{"compound": "orthorhombic As4 Cs1 Fe4 Rb1", "space_group": "Cmmm", "system": "-1.2% biaxial strain in the (100) plane", "method": "LDA", "remark": "doubtful: it includes the strain energy of another functional's geometry", "strain energy per atom [meV per atom]": -8.230}
{"compound": "tetragonal Al4 Au4 Ba1 Zr1", "space_group": "P4mm", "method": "PBE", "lattice parameter a [angstrom]": 4.409, "lattice constant c [angstrom]": 10.67, "D_calc [g cm⁻³]": 9.004, "mean nearest-neighbour (NN) spacing [angstrom]": 2.693}
{"compound": "Zr3CN2", "space_group": "C2/m", "method": "LDA", "electronic DOS in a window of about ±0.4 eV centered on the Fermi energy [states/eV per atom]": 0.279}
{"compound": "monoclinic Co1 Hf1 Ir2 Si4", "space_group": "Pm", "method": "PET-OMat-S (machine-learned potential)", "formation energy [eV/atom]": -0.5}
{"compound": "monoclinic Al2 Ga1 In2 Sb5", "space_group": "Cm", "method": "PBE+D3(BJ)", "remark": "doubtful: it includes the strain energy of another functional's geometry", "formation energy [eV/atom]": -0.1}
{"compound": "monoclinic Hf4 Sn1 Zn1", "space_group": "C2/m", "system": "+3% biaxial strain in the (001) plane", "method": "revPBE", "electronic DOS in a window of about ±0.2 eV centered on the Fermi energy [states/eV per atom]": 0.452, "strain energy per atom [meV per atom]": 19.23, "direction-averaged in-plane stress σip (positive for tension) [GPa]": 4.775}
{"compound": "WMo2", "space_group": "P-3m1", "system": "-1.5% uniaxial strain along [0001]", "method": "PBEsol", "frequency of the lowest Γ-point optical mode (negative values denote imaginary frequencies) [1/cm]": 173.7}
{"compound": "trigonal Cd1 Pb2 S2 Se1", "space_group": "P3m1", "method": "HSEsol", "calculated direct gap Eg,dir [eV]": 1.018}
{"compound": "orthorhombic O2 Si1", "space_group": "Ima2", "system": "-3.6% biaxial strain in the (001) plane", "measured": "unstrained O2 Si1 (P42/mnm): optical gap = 8.75 eV (single crystal, 290 K, optical absorption threshold)", "method": "revPBE+D3(BJ)", "calculated direct gap Eg,dir [eV]": 6.057}
{"compound": "orthorhombic Cu2 Fe1 S4 Sn1", "space_group": "Fmm2", "system": "+1% uniaxial strain along [100]", "measured": "unstrained Cu2 Fe1 S4 Sn1 (P-42m): volume = 19.84 Å³/atom (diffraction)", "method": "PBEsol", "V/N [A^3/atom]": 19}
{"compound": "Sn2CSe6", "space_group": "C222", "system": "at 3 GPa", "method": "PBE", "V/N [A^3/atom]": 32}
{"compound": "tetragonal K2SnCl6", "measured": "volume = 27.61 Å³/atom (diffraction)", "method": "PET-OMAD-S (machine-learned potential)", "V/N [A^3/atom]": 28}
{"compound": "orthorhombic Fe1 Ni2 Pt1", "space_group": "Pmma", "method": "PET-OMat-S (machine-learned potential)", "K0 [GPa]": 172}
{"compound": "Zn3SeTe2", "space_group": "I-4m2", "method": "SevenNet-l3i5 (machine-learned potential)", "V/N [A^3/atom]": 28}
{"compound": "Pb2BiNbO6", "space_group": "Amm2", "system": "-3% biaxial strain in the (010) plane", "method": "RPBE", "remark": "doubtful: it relaxed to a cell whose proportions differ from the given one's by over 8%", "me* [m₀]": 0.50}
{"compound": "tetragonal Al2 Co1 Cu1", "space_group": "P4/mmm", "system": "at 4 GPa", "method": "PBE", "magnetic moment per atom [Bohr magnetons per atom]": 0.1}
{"compound": "TaMoC2", "space_group": "P4/mmm", "system": "+2% uniaxial strain along [110]", "method": "PBE", "V/N [A^3/atom]": 11}
{"compound": "Sr4As2O", "space_group": "I4/mmm", "measured": "a = 4.831 Å", "method": "PBE", "lattice parameter a [angstrom]": 4.883, "lattice constant c [angstrom]": 16.45, "D_calc [g cm⁻³]": 4.370, "mean nearest-neighbour (NN) spacing [angstrom]": 2.757}
{"compound": "Na2La2Si3O10", "space_group": "I4/mmm", "method": "mBJ", "directional harmonic mean hole mass ⟨1/mh*⟩⁻¹ [m₀]": 1.221}
{"compound": "Pt3SeS5", "system": "sheet, +2.25% biaxial strain in its plane", "method": "HSE06@PBE", "calculated Eg [eV]": 2.3}
{"compound": "Ti2W2AlC3", "space_group": "P3m1", "system": "+1.5% biaxial strain in the (0001) plane, other dimensions held", "method": "PBE", "electronic DOS in a window of about ±0.4 eV centered on the Fermi energy [states/eV per atom]": 0.312, "strain energy per atom [meV per atom]": 8.926, "direction-averaged in-plane stress σip (positive for tension) [GPa]": 7.773}
{"compound": "tetragonal Ag2 Si2 Sr1", "space_group": "I4/mmm", "method": "PBEsol", "electronic DOS in a window of about ±0.2 eV centered on the Fermi energy [states/eV per atom]": 0.297}
{"compound": "β-TaNO", "space_group": "P21/c", "measured": "a = 4.967, b = 5.035, c = 5.183 Å (baddeleyite (monoclinic), 300 K, powder XRD, on the paper's own axes)", "method": "LDA", "lattice parameter a [angstrom]": 4.929, "lattice constant b [angstrom]": 5.003, "lattice constant c [angstrom]": 5.150, "D_calc [g cm⁻³]": 11.20, "mean nearest-neighbour (NN) spacing [angstrom]": 2.014, "conventional unit-cell parameter β [deg]": 99.88}
{"compound": "rhombohedral Co3 Ir1 Si4", "space_group": "R3", "method": "SevenNet-0 (machine-learned potential)", "frequency of the lowest Γ-point optical mode (negative values denote imaginary frequencies) [1/cm]": 118.8}
{"compound": "orthorhombic Al3 As2 Sb1", "space_group": "Imm2", "system": "+0.8% uniaxial strain along [100]", "method": "PBEsol", "remark": "doubtful", "mean electronic dielectric constant ε∞": 10.62}
{"compound": "tetragonal ordered Sn0.5Ge0.5O", "space_group": "P4/nmm", "method": "rev-vdW-DF2", "calculated direct gap Eg,dir [eV]": 0.866}
{"compound": "trigonal C1 Ga1 Sn1 V1", "space_group": "P3m1", "method": "PBEsol", "magnetic moment per atom [Bohr magnetons per atom]": 0.0}
{"compound": "A-type Lu2O3", "space_group": "P-3m1", "measured": "Lu2O3 (Ia-3): electronic permittivity = 4, refractive index = 1.9349 (at 589 nm)", "method": "PBEsol", "frequency of the lowest Γ-point optical mode (negative values denote imaginary frequencies) [1/cm]": 100.9, "mean electronic dielectric constant ε∞": 4.634, "direction-averaged n(0)": 2.153, "linear birefringence (e-ray index minus o-ray index)": -0.035}
{"compound": "NaGaSeTe", "space_group": "R3m", "system": "on the lattice of InGaSeTe", "method": "LDA", "electronic DOS in a window of about ±0.2 eV centered on the Fermi energy [states/eV per atom]": 0.941, "⟨vF⟩ [10⁵ m/s]": 2.850}
{"compound": "orthorhombic Ga1 Sn1", "space_group": "Imm2", "method": "PBE", "electronic DOS in a window of about ±0.2 eV centered on the Fermi energy [states/eV per atom]": 0.495}
{"compound": "rhombohedral Al2 Ba1 Hf1 O6", "space_group": "R32", "system": "at 12 GPa", "method": "TPSS", "calculated direct gap Eg,dir [eV]": 3.530}
{"compound": "B32 LiZn", "method": "PBE", "frequency of the lowest Γ-point optical mode (negative values denote imaginary frequencies) [1/cm]": 137.8}